crystal	symmetry	functional	longitudinal acoustic velocity (polycrystalline average) [km s⁻¹]	polycrystalline shear wave velocity [km s⁻¹]	Debye temperature from elastic constants [K]	measured
Ni	-	EAM (force field)	5.726	3.064	459.5	longitudinal speed of sound 6.04 km/s (polycrystal, 295 K), transverse speed of sound 2960 m/s, or 2.96 km/s (from measured elastic properties), Debye temperature 440 K (calorimetric, fit at T near theta/2)
GaAs	-	PBE+D3(BJ)	4.829	2.794	324.0	longitudinal speed of sound 5.24 km/s, transverse speed of sound 3.35 km/s (single crystal, 300 K, piezoelectrically active shear mode), Debye temperature 344 K (0 K)
orthorhombic AlGa₂AsNP	#20	PET-OMAD-S (machine-learned potential)	6.154	3.549	455.6	-
antiperovskite Ca3PbO	Pm-3m	r2SCAN	4.989	3.156	364.2	-
monoclinic Al₆As₅P	#8	PET-OMat-S (machine-learned potential)	6.045	3.465	402.5	-
rhombohedral Ag₃CuSO	#160	PBE	3.227	0.662	82.27	-
monoclinic Ga₉InAl₂N₁₂	#8	SevenNet-0 (machine-learned potential)	7.222	3.957	576.2	-
rock-salt YP	-	WC	6.225	3.709	436.3	-